Simulation summary

Crystal, Symmetry, Case, Method, Remark, Result, measured
InGa₃P₂Sb₂, "P3m1, no. 156", -1.5% isotropic strain within the (0001) plane, DFT-r2SCAN, without LO-TO splitting, maximum zone-center phonon frequency (no LO-TO splitting) 356 cm⁻¹, -
hexagonal beta-CuCNS, -, -, MACE-MPA-0 (machine-learned potential), -, V/N 17.9 Å³ per atom, CuCNS (Pbca): volume 16.53 Å³/atom (diffraction)
InAl₃P₃As, "P3m1, no. 156", -, GFN1-xTB (tight binding), -, V/N 22.7 Å³ per atom, -
TaNiSi, "F4̄3m, no. 216", +2% isotropic strain within the (001) plane, HISS, -, calculated energy gap 0.00 eV, -